Simulation summary

Formula & Symmetry & Case & Method & Remark & Result & measured \\
\hline
CdB2PbO6 & R-3, rhombohedral & - & r2SCAN & - & directionally averaged hole effective mass (harmonic mean) 1.503 m_0 & - \\
alpha-AgAlO2 & - & biaxially strained by +0.5% in the (0001) plane & LDA & - & volume per atom 10.7 Å^3/atom & unstrained AgAlO2 (P63/mmc): volume = 11.09 Å³/atom (diffraction) \\
HfSn2GeO8 & Cmmm, orthorhombic & - & PBEsol & - & static ε_r 18.2 & - \\
SrAgCuSi2 & F222, orthorhombic & - & BEEF-vdW & - & near-Fermi-level density of states (DOS, window half-width ≈ 0.4 eV) 0.334 states/eV per atom & - \\
ScTiAu2 & P4/mmm, tetragonal & - & LDA & - & near-Fermi-level density of states (DOS, window half-width ≈ 0.2 eV) 1.253 states/eV per atom; average electron speed at the Fermi level 2.922 10⁵ m/s; spin polarization ratio near the Fermi energy 22.44 %; largest local spin magnetic moment μ_spin 0.448 μB & - \\
Al5PSb4 & R3m & - & vdW-DF2 & - & modulus of rigidity (Hill average) 28.77 GPa; E_VRH 71.05 GPa; elastic stiffness c11 85.74 GPa; elastic stiffness c12 26.15 GPa; elastic stiffness c13 20.37 GPa; elastic stiffness c33 96.58 GPa & - \\
RuCuP & F-43m, cubic & - & PET-OMAD-S (machine-learned potential) & - & ΔE_f -0.30 eV/atom & - \\
MgHfIrIn & F-43m & - & r2SCAN & without LO-TO splitting & highest Γ-point phonon frequency 290 cm^-1 & - \\
Rb2VI3F & Immm & on the lattice of K2VI3F & r2SCAN & - & largest local spin magnetic moment μ_spin 2.405 μB & - \\
Cd5ZnSe2Te4 & P3m1, trigonal & - & Stillinger-Weber (force field) & - & elastic stiffness c44 20.22 GPa; VRH Poisson's ratio 0.294; longitudinal acoustic velocity (polycrystalline average) 3.667 km/s; polycrystalline shear wave velocity 1.981 km/s; θ_D from the mean sound velocity 209.9 K & - \\
Na2CaHfTe4 & P2/m, monoclinic & biaxially strained by -1.6% in the (001) plane & PBEsol & - & lowest optical-branch frequency at the BZ center (negative for an imaginary mode) 46.97 cm^-1 & - \\
SrCu2GaSn & Imm2 & - & optB88-vdW & - & near-Fermi-level density of states (DOS, window half-width ≈ 0.2 eV) 0.510 states/eV per atom & - \\
Ca3Sn2PbTe6 & C2/m & +1% biaxial strain in the (001) plane & r2SCAN & without LO-TO splitting & highest Γ-point phonon frequency 161 cm^-1 & - \\
CuInAl3GaO8 & R3m & -1% biaxial strain in the (0001) plane & PBEsol & - & volume per atom 10.0 Å^3/atom & - \\
TaTiMo2P4 & Pmm2, orthorhombic & - & r2SCAN & - & EPC constant λ 0.202; mean free path of electrons at 300 K 9.981 nm & - \\
ordered Zn0.5Cd0.5At2 & P222_1, orthorhombic & [010], [001] shear strain component = +1.8% & LDA & doubtful: it relaxed to a cell whose proportions differ from the given one's by over 8% & total energy per atom referenced to zero strain 0.431 meV atom⁻¹; τ_shear 0.194 GPa & - \\
BAl4As5 & I-4, tetragonal & - & GFN1-xTB (tight binding) & - & modulus of rigidity (Hill average) 35.49 GPa; E_VRH 92.48 GPa; elastic stiffness c11 115.4 GPa; elastic stiffness c12 52.76 GPa; elastic stiffness c13 63.64 GPa; elastic stiffness c33 113.5 GPa & - \\
ZrNb2ReS8 & P3m1, trigonal & - & rVV10 & - & elastic stiffness c33 57.14 GPa; elastic stiffness c44 6.33 GPa; largest local spin magnetic moment μ_spin 0.326 μB; VRH Poisson's ratio 0.331 & - \\
SrCr2Sb2 & P-3m1 & - & r2SCAN & - & lowest optical-branch frequency at the BZ center (negative for an imaginary mode) 68.51 cm^-1 & - \\
SrMgO2 & P3_121, trigonal & - & HSE06 & - & effective mass of electrons 0.40 m_0 & - \\
TiPdGeSi & Pmn2_1, orthorhombic & - & vdW-DF-C09 & - & near-Fermi-level density of states (DOS, window half-width ≈ 0.2 eV) 0.472 states/eV per atom & - \\
LaScPd2Ga2 & P-3m1, trigonal & - & PBEsol & - & volume per atom 19.4 Å^3/atom & - \\
MgCdZn2S4 & Amm2, orthorhombic & - & HSE06 & - & calculated minimum direct band gap 3.085 eV & - \\
greenockite (CdS) & - & -2.25% strain applied along the [1-100] axis & optB86b-vdW & - & total energy per atom referenced to zero strain 1.854 meV atom⁻¹; uniaxial stress (tension positive) -0.932 GPa & - \\
Ag2GeSeTe & P2_1/m, monoclinic & - & r2SCAN & without LO-TO splitting & highest Γ-point phonon frequency 226 cm^-1 & - \\
NaAgCd4Ga2Se8 & Pm, monoclinic & - & HSE06 & - & mean separation ⟨d⟩ between silver and its 4 closest neighbors 2.703 angstrom; mean separation ⟨d⟩ between sodium and its 4 closest neighbors 2.815 angstrom & - \\
BaHfN2O8 & C2/m, monoclinic & - & GW (G₀W₀@HSE06) & - & calculated band gap 6.21 eV & - \\
NiAs-type BaO & - & - & LDA & - & lowest optical-branch frequency at the BZ center (negative for an imaginary mode) 89.65 cm^-1 & - \\
SrPtP2 & P2/m, monoclinic & at the lattice parameters of SrPtAs2 & OFR2 & - & near-Fermi-level density of states (DOS, window half-width ≈ 0.2 eV) 0.119 states/eV per atom & - \\
wurtzite Si0.5Ge0.5 & - & - & GFN1-xTB (tight binding) & - & calculated band gap 0.46 eV & Si0.5Ge0.5 (alloy, amorphous): optical gap = 1.43 eV (film, hydrogenated a-Si,Ge:H, about 50 at.% Ge, magnetron sputtered, Tauc plot) \\
Ba2AuCuAl6 & R-3m, rhombohedral & - & r2SCAN & - & volumetric mass density 4.943 g/cm^3; mean NN distance 2.756 angstrom; unit cell dimension a 6.676 angstrom; lattice constant c 18.20 angstrom; mean Au-site bond distance (CN = 6) 2.537 angstrom & - \\
Pt4TeS3Se4 & Cm, monoclinic & - & rVV10 & - & volume per atom 21.5 Å^3/atom & - \\